Computed values

With LDA, we obtain for Ge2SSe [P2_1/m] a bulk modulus of 43 GPa.

Calculations on Ni substituting for Pd in NbPdSi [Pnma] (25% Ni) with PBEsol yield a lattice constant a of 6.355 Å, a lattice constant b of 3.718 Å, a lattice constant c of 7.329 Å, a mean distance from the doped site to its 4 nearest neighbours of 2.346 Å and a change in volume per atom of -2.575 %.

With LDA, we obtain for a 2D form of Al8Te4Se3S a mean electron mass of 0.40 m_e.

Calculations on neutral antisite Y on the Nb sublattice (Y_Nb) in M-yttrium niobate (24-atom supercell) with r²SCAN yield a net spin moment of the cell of 2 μB and a largest spin moment on one atom of 0.514 μB.

Experimentally, InP (F-43m) has an ionisation energy of 5.7 eV (photoemission threshold). Calculations on the (11-20) surface of wurtzite InP [P63mc] (8.3 Å film) with r²SCAN yield an ionization energy of 5.61 eV.

With rigid-ion Morse (force field), we obtain for Sc2ZnO4 [Fd-3m] a volume of 11.8 Å³/atom.

Experimentally, Al0.2Ga0.8Sb (alloy, F-43m) has a band gap of 0.94 eV (300 K, cast ingot, p-type 8.6e17 to 2.8e18 cm-3, optical). With HSE06@PBE, we obtain for AlGa4Sb5 [Imm2] a theoretical band gap of 0.86 eV.

Calculations on Ba2N (dibarium nitride) [R-3m] with PET-OMAD-S (machine-learned potential) yield an energy of formation of -0.50 eV/atom.

Calculations on a 2D form of BiSbS3 [Cm] (2 layers thick) with PBE+D3(BJ) yield an electron affinity of 5.01 eV.

With PBEsol, we obtain for a neutral O interstitial in Pt [Fm-3m] (27-atom cell) a density of states within about 0.4 eV of the Fermi level of 1.342 states/eV per atom.

With r²SCAN, we obtain for Sn4Ni3(001) surface [C2/m] (10.0 Å thick film) a mean distance to the nearest neighbour of 2.543 Å, a distance between the film's outermost nuclei of 8.122 Å and a shortest distance between two atoms of 2.462 Å.

Calculations on Ta2AsP(11-20) surface [P-6m2] (8.3 Å thick film) with PBEsol yield a work function of 4.34 eV.

With optB86b-vdW, we obtain for neutral antisite Ge on the Si sublattice (Ge_Si) in Si2SnGe [P-4m2] (32-atom supercell, referenced to the pure elements) (remark: doubtful: it includes the strain energy of another functional's geometry) a defect formation energy of -0.18 eV.

In experiments on BaZnOS (Cmcm), the volume is 19.47 Å³/atom (240 K, diffraction). With SevenNet-l3i5 (machine-learned potential), we obtain for BaZnOS [Cmcm] a volume of 20.1 Å³/atom.

As measured, CsBr (Pm-3m) has a band gap of 7.3 eV (CsCl type, mostly low-temperature values). Calculations on CsCl-type cesium bromide [Pm-3m] with r2SCAN+D3(BJ) yield a theoretical band gap of 5.35 eV.

Calculations on neutral antisite Al on the In sublattice (Al_In) in Al3InO6 [R3] (40-atom supercell, referenced to the pure elements) with PET-OMat-S (machine-learned potential) yield a defect formation energy of -3.52 eV.

Calculations on PdSe (palladium(II) selenide) [P4_2/m] with LDA (remark: doubtful: it includes the strain energy of another functional's geometry) yield an energy of formation of -0.31 eV/atom.

With MACE-MPA-0+D3(BJ) (machine-learned potential), we obtain for InBi2SbTe6 [Pm] a volume of 32.3 Å³/atom.

Calculations on AlGaNP(11-20) surface [P3m1] (8.6 Å thick film) with HSE06 yield a theoretical band gap of 1.93 eV.

With PBE, we obtain for Sn on the Al site (Sn_Al) in Al4As3P [P-43m] (1 in every 16 substituted) a substitution energy of 1.86 eV.

Calculations on Ga6PAs5(010) surface [Cm] (12.1 Å thick film) with PBE yield a theoretical band gap of 1.00 eV.

Calculations on TiWO4(001) surface [P2_1/c] (7.5 Å thick film) with PBE yield a density of states within about 0.2 eV of the Fermi level of 0.424 states/eV per atom.

With PBE, we obtain for CsCl-type WTa(110) surface (13.8 Å thick film) a surface energy of 2.86 J/m2.

With PBE+D3, we obtain for As substituting for Si (next to 3 C) in CSi3 [R3m] (1 in 21) (remark: doubtful) a density of states within about 0.4 eV of the Fermi level of 0.143 states/eV per atom.